Relaxed structures from a DFT study of Mo on Ge's site in Ge (Fd-3m)

They can include metastable forms and reference structures, such as a clean host or a free molecule. Learned potentials proposed many of the starting structures, and made any amorphous part.

A periodic cell (Ge53Mo, charge +2, net moment 2 μB), relaxed in HSE06 with forces of up to 0.13 eV/Å left:
54
Lattice="8.5147 -8.5147 0 8.5147 0 8.5147 0 -8.5147 8.5147" pbc="T T T"
Ge 4.97 -3.545 2.138
Ge 7.743 -6.303 2.187
Ge 2.211 -0.776 2.19
Ge 3.548 -4.964 3.543
Ge 9.22 -10.662 3.557
Ge 6.366 -7.802 3.557
Ge 7.804 -9.219 4.974
Ge 4.95 -6.388 4.995
Ge 10.65 -6.384 4.976
Ge 2.124 -3.56 4.996
Ge 7.812 -3.536 4.989
Ge 4.984 -0.704 4.989
Ge 9.216 -13.491 6.373
Ge 6.384 -10.643 6.355
Ge 12.059 -10.635 6.367
Ge 3.536 -7.808 6.374
Ge 9.226 -7.803 6.368
Ge 6.392 -4.971 6.367
Ge 7.796 -12.057 7.794
Ge 4.967 -9.23 7.795
Ge 10.642 -9.219 7.823
Ge 2.086 -6.421 7.801
Ge 7.808 -6.387 7.823
Ge 13.485 -6.376 7.798
Ge 4.961 -3.553 7.797
Ge 10.655 -3.55 7.797
Ge 7.824 -0.696 7.769
Ge 6.367 -13.457 9.206
Ge 12.049 -13.493 9.161
Ge 3.571 -10.664 9.205
Ge 9.217 -10.65 9.198
Ge 14.905 -10.641 9.159
Ge 6.378 -7.813 9.198
Ge 12.073 -7.794 9.2
Ge 9.234 -4.958 9.2
Mo 9.201 -16.346 9.371
Ge 10.652 -12.071 10.637
Ge 13.499 -9.224 10.638
Ge 4.955 -6.379 10.636
Ge 7.802 -3.533 10.638
Ge 7.802 -9.227 10.657
Ge 10.648 -6.381 10.66
Ge 14.901 -13.477 12.02
Ge 12.069 -10.641 12.02
Ge 9.225 -7.805 12.042
Ge 12.09 -16.309 12.078
Ge 9.24 -13.456 12.077
Ge 6.39 -10.641 12.061
Ge 13.482 -12.061 13.468
Ge 10.657 -9.232 13.471
Ge 7.795 -6.374 13.471
Ge 14.907 -16.308 14.886
Ge 12.07 -13.477 14.879
Ge 9.24 -10.64 14.884

A periodic cell (Ge53Mo, charge -2, net moment 2 μB), relaxed in HSE06:
54
Lattice="8.5147 -8.5147 0 8.5147 0 8.5147 0 -8.5147 8.5147" pbc="T T T"
Ge 4.97 -3.544 2.046
Ge 7.95 -6.544 2.087
Ge 1.982 -0.554 2.091
Ge 9.252 -10.609 3.533
Ge 6.418 -7.786 3.533
Ge 3.573 -4.943 3.539
Ge 4.981 -6.391 4.932
Ge 2.121 -3.543 4.937
Ge 7.82 -3.546 4.949
Ge 4.959 -0.7 4.943
Ge 7.789 -9.243 4.957
Ge 10.657 -6.369 4.967
Ge 9.266 -13.46 6.395
Ge 6.385 -10.648 6.413
Ge 12.063 -10.649 6.378
Ge 3.585 -7.769 6.383
Ge 9.221 -7.808 6.378
Ge 6.383 -4.964 6.378
Ge 7.795 -12.091 7.811
Ge 4.944 -9.236 7.81
Ge 10.642 -9.228 7.803
Ge 7.804 -6.386 7.803
Ge 13.503 -6.374 7.811
Ge 2.231 -6.31 7.783
Ge 4.961 -3.554 7.798
Ge 10.653 -3.519 7.813
Ge 7.718 -0.766 7.829
Mo 9.238 -16.309 9.003
Ge 12.094 -13.45 9.217
Ge 9.22 -10.656 9.235
Ge 14.861 -10.683 9.213
Ge 6.374 -7.807 9.233
Ge 12.073 -7.805 9.232
Ge 9.225 -4.954 9.232
Ge 6.452 -13.552 9.291
Ge 3.479 -10.574 9.29
Ge 13.497 -9.23 10.647
Ge 4.953 -6.382 10.65
Ge 10.648 -6.382 10.648
Ge 7.805 -3.527 10.647
Ge 10.642 -12.081 10.651
Ge 7.801 -9.227 10.65
Ge 12.03 -16.334 12.055
Ge 9.199 -13.519 12.053
Ge 14.912 -13.486 12.074
Ge 6.365 -10.665 12.059
Ge 12.053 -10.636 12.074
Ge 9.225 -7.804 12.085
Ge 13.481 -12.062 13.483
Ge 10.643 -9.22 13.515
Ge 7.81 -6.385 13.514
Ge 14.879 -16.346 14.911
Ge 12.064 -13.475 14.93
Ge 9.19 -10.647 14.925

A periodic cell (Ge53Mo, net moment 2 μB), relaxed in DD-RSH-CAM:
54
Lattice="8.5147 -8.5147 0 8.5147 0 8.5147 0 -8.5147 8.5147" pbc="T T T"
Ge 4.967 -3.547 2.122
Ge 7.747 -6.314 2.179
Ge 2.2 -0.772 2.182
Ge 9.213 -10.662 3.56
Ge 6.365 -7.809 3.559
Ge 3.546 -4.968 3.551
Ge 7.807 -9.217 4.958
Ge 4.948 -6.394 4.976
Ge 10.644 -6.388 4.964
Ge 2.12 -3.566 4.977
Ge 7.815 -3.531 4.974
Ge 4.984 -0.7 4.974
Ge 9.221 -13.496 6.395
Ge 6.386 -10.639 6.375
Ge 12.06 -10.639 6.378
Ge 3.529 -7.8 6.396
Ge 9.225 -7.804 6.39
Ge 6.388 -4.969 6.378
Ge 7.812 -12.051 7.785
Ge 4.974 -9.213 7.783
Ge 10.645 -9.225 7.798
Ge 2.063 -6.446 7.817
Ge 7.804 -6.384 7.797
Ge 13.475 -6.393 7.788
Ge 10.64 -3.558 7.789
Ge 4.964 -3.55 7.781
Ge 7.856 -0.664 7.794
Ge 6.375 -13.466 9.19
Ge 12.045 -13.498 9.166
Ge 3.563 -10.654 9.19
Ge 9.227 -10.644 9.228
Ge 14.914 -10.631 9.167
Ge 6.383 -7.801 9.227
Ge 12.065 -7.807 9.228
Ge 9.222 -4.965 9.228
Mo 9.208 -16.339 9.395
Ge 10.662 -12.072 10.613
Ge 7.808 -9.219 10.635
Ge 13.499 -9.235 10.613
Ge 4.955 -6.369 10.613
Ge 10.642 -6.388 10.635
Ge 7.793 -3.533 10.614
Ge 14.9 -13.477 12.043
Ge 12.069 -10.641 12.042
Ge 12.087 -16.304 12.075
Ge 9.246 -13.459 12.074
Ge 6.39 -10.64 12.064
Ge 9.226 -7.804 12.069
Ge 13.484 -12.059 13.459
Ge 10.656 -9.227 13.465
Ge 7.8 -6.376 13.465
Ge 14.916 -16.313 14.903
Ge 12.068 -13.48 14.891
Ge 9.238 -10.633 14.902

A periodic cell (Ge53Mo, charge -1, net moment 1 μB), relaxed in DD-RSH-CAM:
54
Lattice="8.5147 -8.5147 0 8.5147 0 8.5147 0 -8.5147 8.5147" pbc="T T T"
Ge 7.769 -6.363 2.109
Ge 4.967 -3.546 2.106
Ge 2.165 -0.742 2.122
Ge 9.248 -10.648 3.556
Ge 6.389 -7.795 3.554
Ge 3.553 -4.964 3.553
Ge 7.814 -9.223 4.953
Ge 4.963 -6.399 4.969
Ge 10.634 -6.384 4.953
Ge 2.114 -3.568 4.979
Ge 7.826 -3.528 4.973
Ge 4.973 -0.692 4.967
Ge 9.254 -13.509 6.408
Ge 6.393 -10.64 6.376
Ge 12.063 -10.642 6.379
Ge 3.537 -7.79 6.386
Ge 9.225 -7.804 6.391
Ge 6.391 -4.963 6.377
Ge 7.818 -12.063 7.778
Ge 4.97 -9.215 7.779
Ge 10.646 -9.226 7.803
Ge 2.098 -6.454 7.841
Ge 7.803 -6.383 7.802
Ge 13.476 -6.39 7.782
Ge 4.97 -3.545 7.789
Ge 10.631 -3.547 7.781
Ge 7.837 -0.635 7.836
Ge 6.378 -13.472 9.194
Ge 12.052 -13.484 9.179
Ge 3.555 -10.651 9.193
Ge 9.225 -10.651 9.231
Ge 14.916 -10.635 9.181
Ge 6.375 -7.801 9.231
Ge 12.073 -7.808 9.233
Ge 9.224 -4.959 9.231
Mo 9.228 -16.327 9.343
Ge 10.648 -12.081 10.632
Ge 7.805 -9.221 10.638
Ge 13.505 -9.234 10.63
Ge 4.945 -6.372 10.627
Ge 10.644 -6.388 10.64
Ge 7.803 -3.528 10.632
Ge 14.904 -13.481 12.047
Ge 12.061 -10.641 12.048
Ge 12.06 -16.322 12.066
Ge 9.202 -13.483 12.061
Ge 6.383 -10.644 12.067
Ge 9.224 -7.804 12.076
Ge 13.483 -12.061 13.461
Ge 10.649 -9.235 13.479
Ge 7.803 -6.371 13.479
Ge 14.909 -16.324 14.901
Ge 12.056 -13.48 14.89
Ge 9.199 -10.615 14.922

A periodic cell (Ge53Mo, charge -2), relaxed in DD-RSH-CAM with forces of up to 0.11 eV/Å left:
54
Lattice="8.5147 -8.5147 0 8.5147 0 8.5147 0 -8.5147 8.5147" pbc="T T T"
Ge 7.861 -6.448 2.092
Ge 4.969 -3.547 2.07
Ge 2.07 -0.656 2.094
Ge 9.248 -10.623 3.547
Ge 6.404 -7.779 3.546
Ge 3.563 -4.949 3.55
Ge 7.8 -9.227 4.956
Ge 4.964 -6.403 4.956
Ge 10.648 -6.382 4.958
Ge 2.11 -3.551 4.96
Ge 7.831 -3.542 4.956
Ge 4.972 -0.685 4.954
Ge 9.256 -13.486 6.399
Ge 6.388 -10.641 6.394
Ge 12.064 -10.639 6.372
Ge 3.545 -7.77 6.395
Ge 9.224 -7.805 6.388
Ge 6.389 -4.965 6.372
Ge 7.804 -12.078 7.793
Ge 4.95 -9.224 7.791
Ge 10.645 -9.226 7.806
Ge 2.116 -6.402 7.832
Ge 7.802 -6.383 7.806
Ge 13.496 -6.385 7.792
Ge 4.97 -3.544 7.782
Ge 10.644 -3.534 7.794
Ge 7.828 -0.683 7.84
Mo 9.232 -16.317 9.204
Ge 6.413 -13.512 9.247
Ge 12.069 -13.472 9.181
Ge 9.223 -10.657 9.234
Ge 3.519 -10.616 9.246
Ge 14.899 -10.646 9.184
Ge 6.369 -7.805 9.233
Ge 12.078 -7.805 9.235
Ge 9.224 -4.953 9.236
Ge 10.651 -12.085 10.639
Ge 7.802 -9.224 10.645
Ge 13.507 -9.231 10.64
Ge 4.942 -6.376 10.638
Ge 10.646 -6.384 10.646
Ge 7.799 -3.523 10.64
Ge 12.041 -16.341 12.056
Ge 9.203 -13.506 12.056
Ge 14.906 -13.486 12.056
Ge 6.372 -10.658 12.065
Ge 12.058 -10.637 12.056
Ge 9.224 -7.804 12.085
Ge 13.483 -12.061 13.469
Ge 10.652 -9.23 13.496
Ge 7.798 -6.378 13.496
Ge 14.906 -16.35 14.914
Ge 12.062 -13.482 14.908
Ge 9.197 -10.636 14.917

A periodic cell (Ge53Mo, charge +2), relaxed in DD-RSH-CAM with forces of up to 0.18 eV/Å left:
54
Lattice="8.5147 -8.5147 0 8.5147 0 8.5147 0 -8.5147 8.5147" pbc="T T T"
Mo 8.813 -8.243 1.24
Ge 7.805 -6.183 2.122
Ge 2.373 -0.704 2.108
Ge 4.961 -3.56 2.192
Ge 9.23 -10.606 3.499
Ge 6.382 -7.777 3.535
Ge 3.512 -4.982 3.564
Ge 7.829 -9.183 4.936
Ge 4.897 -6.38 5.023
Ge 10.643 -6.392 4.977
Ge 2.106 -3.591 5.006
Ge 7.781 -3.544 4.981
Ge 4.972 -0.737 4.985
Ge 6.408 -10.626 6.326
Ge 12.036 -10.642 6.387
Ge 9.231 -7.8 6.398
Ge 6.389 -4.983 6.392
Ge 9.187 -13.575 6.48
Ge 3.452 -7.833 6.481
Ge 7.909 -0.613 7.669
Ge 7.812 -12.03 7.8
Ge 5.006 -9.214 7.79
Ge 10.638 -9.226 7.807
Ge 7.804 -6.392 7.803
Ge 13.459 -6.396 7.804
Ge 4.927 -3.583 7.768
Ge 10.639 -3.574 7.798
Ge 1.739 -6.769 8.108
Ge 11.963 -13.581 9.178
Ge 6.322 -13.414 9.161
Ge 3.632 -10.716 9.15
Ge 9.223 -10.632 9.236
Ge 14.924 -10.616 9.191
Ge 6.401 -7.806 9.235
Ge 12.049 -7.803 9.225
Ge 9.229 -4.981 9.218
Ge 10.669 -12.054 10.61
Ge 7.81 -9.221 10.647
Ge 13.499 -9.208 10.619
Ge 4.987 -6.351 10.608
Ge 10.63 -6.397 10.644
Ge 7.823 -3.532 10.604
Ge 14.909 -13.445 12.034
Ge 12.088 -10.64 12.035
Ge 12.146 -16.257 12.104
Ge 9.283 -13.415 12.102
Ge 6.399 -10.631 12.069
Ge 9.218 -7.808 12.071
Ge 13.485 -12.057 13.471
Ge 10.662 -9.223 13.457
Ge 7.803 -6.366 13.459
Ge 14.87 -16.278 14.858
Ge 12.072 -13.48 14.886
Ge 9.272 -10.674 14.855

A periodic cell (Ge53Mo, charge -4), relaxed in DD-RSH-CAM with forces of up to 0.12 eV/Å left:
54
Lattice="8.5147 -8.5147 0 8.5147 0 8.5147 0 -8.5147 8.5147" pbc="T T T"
Ge 4.862 -3.655 2.271
Ge 9.411 -10.483 3.426
Ge 6.546 -7.616 3.426
Ge 3.464 -5.055 3.776
Ge 7.857 -9.172 4.825
Ge 10.642 -6.387 4.947
Ge 4.857 -6.633 5.128
Ge 1.887 -3.659 5.126
Ge 7.694 -3.635 5.077
Ge 4.879 -0.821 5.08
Ge 6.438 -10.582 6.318
Ge 9.216 -7.812 6.399
Ge 12.004 -10.811 6.509
Ge 6.22 -5.027 6.505
Ge 8.93 -13.815 6.746
Ge 3.206 -8.1 6.755
Ge 2.94 -5.576 7.055
Ge 7.682 -12.023 7.848
Ge 10.64 -9.239 7.828
Ge 7.787 -6.393 7.83
Ge 13.507 -6.38 7.8
Ge 10.647 -3.528 7.803
Ge 4.998 -9.35 7.858
Ge 4.85 -3.669 8.106
Mo 1.478 -7.031 8.474
Ge 15.05 -10.492 9.027
Ge 6.357 -13.484 9.335
Ge 3.536 -10.678 9.343
Ge 9.205 -10.667 9.268
Ge 6.358 -7.826 9.272
Ge 12.082 -7.805 9.255
Ge 9.22 -4.952 9.257
Ge 11.602 -13.943 9.621
Ge 8.17 -14.911 10.269
Ge 2.107 -8.862 10.268
Ge 13.643 -9.172 10.6
Ge 7.856 -3.387 10.598
Ge 7.753 -9.277 10.694
Ge 10.642 -6.388 10.682
Ge 10.606 -12.037 10.779
Ge 4.986 -6.431 10.785
Ge 14.948 -13.385 12.006
Ge 12.159 -10.592 12.009
Ge 12.039 -16.444 12.112
Ge 9.108 -13.499 12.109
Ge 6.323 -10.705 12.148
Ge 9.195 -7.834 12.091
Ge 10.635 -9.319 13.439
Ge 7.709 -6.391 13.434
Ge 13.495 -12.048 13.473
Ge 14.893 -16.39 14.906
Ge 12.062 -13.481 14.906
Ge 9.153 -10.655 14.908
Ge 8.207 -8.824 16.298

A periodic cell (Ge53Mo, charge -3, net moment 1 μB), relaxed in DD-RSH-CAM with forces of up to 0.21 eV/Å left:
54
Lattice="8.5147 -8.5147 0 8.5147 0 8.5147 0 -8.5147 8.5147" pbc="T T T"
Ge 8.158 -6.42 1.801
Ge 2.086 -0.363 1.801
Ge 4.878 -3.639 2.247
Ge 9.368 -10.477 3.425
Ge 6.553 -7.657 3.423
Ge 3.477 -5.043 3.741
Ge 7.842 -9.185 4.858
Ge 10.631 -6.399 4.955
Ge 4.917 -6.586 5.063
Ge 1.936 -3.598 5.061
Ge 7.699 -3.621 5.085
Ge 4.891 -0.816 5.088
Ge 6.423 -10.602 6.334
Ge 9.211 -7.817 6.41
Ge 12.005 -10.796 6.514
Ge 6.235 -5.027 6.508
Ge 8.985 -13.642 6.616
Ge 3.379 -8.05 6.618
Ge 2.898 -5.624 7.025
Ge 10.635 -9.238 7.836
Ge 7.787 -6.397 7.838
Ge 13.493 -6.386 7.813
Ge 10.644 -3.543 7.813
Ge 8.141 -0.374 7.835
Ge 7.678 -12.013 7.87
Ge 5.008 -9.355 7.873
Ge 4.835 -3.686 8.086
Mo 1.425 -7.089 8.495
Ge 15.015 -10.527 9.056
Ge 6.366 -13.509 9.331
Ge 3.516 -10.669 9.335
Ge 9.199 -10.651 9.281
Ge 6.369 -7.83 9.282
Ge 12.075 -7.813 9.265
Ge 9.215 -4.958 9.265
Ge 11.651 -13.882 9.566
Ge 13.621 -9.186 10.612
Ge 7.842 -3.411 10.609
Ge 7.76 -9.266 10.72
Ge 10.64 -6.391 10.683
Ge 10.585 -12.047 10.77
Ge 4.971 -6.443 10.772
Ge 14.931 -13.401 12.013
Ge 12.142 -10.609 12.014
Ge 12.037 -16.439 12.12
Ge 9.11 -13.503 12.119
Ge 9.208 -7.82 12.112
Ge 6.324 -10.703 12.152
Ge 13.483 -12.058 13.478
Ge 10.635 -9.319 13.457
Ge 7.713 -6.389 13.456
Ge 14.896 -16.378 14.927
Ge 12.055 -13.493 14.907
Ge 9.165 -10.652 14.933

A periodic cell (Ge53Mo, charge +2, net moment 2 μB), relaxed in DD-RSH-CAM with forces of up to 0.11 eV/Å left:
54
Lattice="8.5147 -8.5147 0 8.5147 0 8.5147 0 -8.5147 8.5147" pbc="T T T"
Ge 4.97 -3.545 2.137
Ge 7.741 -6.299 2.187
Ge 2.215 -0.778 2.19
Ge 3.548 -4.964 3.545
Ge 9.219 -10.661 3.556
Ge 6.366 -7.802 3.556
Ge 7.805 -9.218 4.972
Ge 4.949 -6.389 4.995
Ge 10.649 -6.385 4.977
Ge 2.123 -3.56 4.996
Ge 7.813 -3.535 4.99
Ge 4.984 -0.703 4.99
Ge 9.217 -13.494 6.375
Ge 6.384 -10.642 6.354
Ge 12.059 -10.634 6.368
Ge 3.532 -7.806 6.377
Ge 9.226 -7.803 6.37
Ge 6.392 -4.972 6.368
Ge 7.798 -12.056 7.792
Ge 4.968 -9.228 7.792
Ge 10.642 -9.219 7.824
Ge 2.073 -6.433 7.809
Ge 7.808 -6.387 7.824
Ge 13.483 -6.377 7.797
Ge 4.96 -3.553 7.796
Ge 10.655 -3.551 7.796
Ge 7.833 -0.688 7.773
Ge 6.366 -13.456 9.202
Ge 12.044 -13.498 9.154
Ge 3.572 -10.665 9.201
Ge 9.217 -10.65 9.2
Ge 14.908 -10.637 9.153
Ge 6.377 -7.813 9.2
Ge 12.073 -7.794 9.202
Ge 9.233 -4.958 9.202
Mo 9.198 -16.35 9.388
Ge 10.654 -12.073 10.633
Ge 13.503 -9.225 10.635
Ge 4.952 -6.377 10.633
Ge 7.801 -3.53 10.635
Ge 7.802 -9.227 10.658
Ge 10.648 -6.38 10.66
Ge 14.9 -13.477 12.017
Ge 12.07 -10.641 12.017
Ge 9.225 -7.805 12.044
Ge 12.091 -16.307 12.078
Ge 9.243 -13.456 12.076
Ge 6.39 -10.641 12.063
Ge 13.482 -12.061 13.466
Ge 10.658 -9.232 13.47
Ge 7.795 -6.373 13.47
Ge 14.91 -16.307 14.888
Ge 12.07 -13.477 14.878
Ge 9.241 -10.638 14.885

A periodic cell (Ge53Mo, charge -2, net moment 2 μB), relaxed in DD-RSH-CAM with forces of up to 0.11 eV/Å left:
54
Lattice="8.5147 -8.5147 0 8.5147 0 8.5147 0 -8.5147 8.5147" pbc="T T T"
Ge 4.97 -3.544 2.038
Ge 7.96 -6.553 2.084
Ge 1.973 -0.545 2.088
Ge 9.251 -10.606 3.533
Ge 6.42 -7.787 3.532
Ge 3.575 -4.941 3.537
Ge 4.982 -6.391 4.929
Ge 2.12 -3.543 4.936
Ge 7.82 -3.546 4.949
Ge 4.959 -0.7 4.942
Ge 7.787 -9.245 4.958
Ge 10.658 -6.368 4.968
Ge 9.265 -13.46 6.396
Ge 6.383 -10.65 6.416
Ge 12.062 -10.649 6.378
Ge 3.586 -7.77 6.383
Ge 9.221 -7.808 6.377
Ge 6.383 -4.965 6.377
Ge 7.793 -12.094 7.814
Ge 4.942 -9.238 7.812
Ge 10.641 -9.227 7.803
Ge 7.804 -6.386 7.803
Ge 13.505 -6.372 7.813
Ge 2.235 -6.307 7.781
Ge 4.96 -3.555 7.797
Ge 10.654 -3.517 7.815
Ge 7.716 -0.767 7.83
Mo 9.241 -16.307 8.987
Ge 12.094 -13.449 9.221
Ge 9.219 -10.656 9.235
Ge 14.859 -10.685 9.216
Ge 6.374 -7.808 9.233
Ge 12.073 -7.804 9.232
Ge 9.226 -4.955 9.232
Ge 6.458 -13.559 9.296
Ge 3.472 -10.567 9.295
Ge 13.497 -9.229 10.647
Ge 10.648 -6.382 10.649
Ge 7.806 -3.528 10.648
Ge 10.64 -12.08 10.652
Ge 7.801 -9.227 10.651
Ge 4.954 -6.384 10.65
Ge 12.028 -16.334 12.054
Ge 9.199 -13.521 12.053
Ge 14.913 -13.488 12.074
Ge 6.363 -10.667 12.057
Ge 12.051 -10.634 12.075
Ge 9.225 -7.803 12.086
Ge 13.481 -12.062 13.481
Ge 10.642 -9.219 13.517
Ge 7.811 -6.385 13.516
Ge 14.879 -16.346 14.912
Ge 12.066 -13.473 14.932
Ge 9.19 -10.646 14.927

A periodic cell (Ge53Mo, charge -1, net moment 3 μB), relaxed in DD-RSH-CAM:
54
Lattice="8.5147 -8.5147 0 8.5147 0 8.5147 0 -8.5147 8.5147" pbc="T T T"
Ge 7.8 -6.398 2.117
Ge 4.968 -3.546 2.108
Ge 2.116 -0.711 2.115
Ge 9.234 -10.642 3.541
Ge 6.384 -7.791 3.542
Ge 3.551 -4.961 3.557
Ge 7.804 -9.223 4.94
Ge 10.644 -6.388 4.946
Ge 4.962 -6.399 4.961
Ge 2.113 -3.553 4.961
Ge 7.824 -3.541 4.967
Ge 4.973 -0.693 4.966
Ge 9.258 -13.483 6.403
Ge 6.391 -10.637 6.38
Ge 12.066 -10.649 6.377
Ge 3.55 -7.769 6.401
Ge 9.223 -7.806 6.378
Ge 6.38 -4.964 6.376
Ge 7.813 -12.061 7.787
Ge 4.967 -9.216 7.787
Ge 10.645 -9.227 7.792
Ge 7.802 -6.385 7.792
Ge 13.479 -6.39 7.789
Ge 2.184 -6.336 7.825
Ge 4.964 -3.551 7.794
Ge 10.639 -3.55 7.79
Ge 7.767 -0.743 7.859
Mo 9.233 -16.307 9.192
Ge 6.393 -13.487 9.209
Ge 12.092 -13.454 9.207
Ge 14.869 -10.673 9.206
Ge 3.541 -10.635 9.21
Ge 9.226 -10.644 9.23
Ge 6.385 -7.804 9.229
Ge 12.063 -7.806 9.228
Ge 9.221 -4.966 9.229
Ge 10.652 -12.07 10.633
Ge 7.807 -9.222 10.644
Ge 13.492 -9.229 10.631
Ge 4.959 -6.38 10.633
Ge 10.642 -6.386 10.644
Ge 7.798 -3.537 10.632
Ge 12.058 -16.332 12.052
Ge 9.217 -13.489 12.051
Ge 14.911 -13.49 12.065
Ge 6.384 -10.647 12.072
Ge 12.055 -10.632 12.065
Ge 9.225 -7.804 12.084
Ge 13.483 -12.061 13.466
Ge 10.647 -9.219 13.504
Ge 7.809 -6.384 13.504
Ge 14.91 -16.343 14.924
Ge 12.06 -13.485 14.893
Ge 9.203 -10.631 14.927

A periodic cell (Ge53Mo, charge -1, net moment 3 μB), relaxed in HSE06:
54
Lattice="8.5147 -8.5147 0 8.5147 0 8.5147 0 -8.5147 8.5147" pbc="T T T"
Ge 7.798 -6.394 2.122
Ge 4.968 -3.546 2.115
Ge 2.12 -0.713 2.12
Ge 9.235 -10.647 3.543
Ge 6.379 -7.79 3.544
Ge 3.548 -4.964 3.55
Ge 7.805 -9.221 4.937
Ge 10.642 -6.389 4.943
Ge 4.963 -6.388 4.958
Ge 2.123 -3.551 4.959
Ge 7.814 -3.541 4.965
Ge 4.973 -0.704 4.964
Ge 9.258 -13.473 6.397
Ge 6.393 -10.636 6.377
Ge 12.063 -10.646 6.382
Ge 3.56 -7.769 6.394
Ge 9.223 -7.807 6.378
Ge 6.384 -4.966 6.382
Ge 7.811 -12.06 7.79
Ge 4.969 -9.218 7.789
Ge 10.643 -9.224 7.795
Ge 7.805 -6.387 7.795
Ge 13.477 -6.388 7.791
Ge 2.197 -6.324 7.817
Ge 4.965 -3.55 7.79
Ge 10.641 -3.553 7.792
Ge 7.752 -0.758 7.849
Mo 9.231 -16.309 9.177
Ge 6.389 -13.484 9.212
Ge 12.099 -13.447 9.211
Ge 14.862 -10.68 9.211
Ge 3.544 -10.64 9.212
Ge 9.226 -10.644 9.23
Ge 6.386 -7.804 9.229
Ge 12.063 -7.806 9.229
Ge 9.222 -4.966 9.23
Ge 10.651 -12.066 10.636
Ge 7.81 -9.22 10.642
Ge 13.488 -9.23 10.635
Ge 4.963 -6.38 10.635
Ge 10.64 -6.389 10.641
Ge 7.798 -3.541 10.635
Ge 12.064 -16.332 12.056
Ge 9.216 -13.483 12.055
Ge 14.909 -13.489 12.071
Ge 6.388 -10.644 12.066
Ge 12.057 -10.634 12.071
Ge 9.225 -7.804 12.084
Ge 13.483 -12.061 13.471
Ge 10.645 -9.218 13.506
Ge 7.809 -6.385 13.506
Ge 14.899 -16.343 14.918
Ge 12.058 -13.486 14.89
Ge 9.204 -10.641 14.921
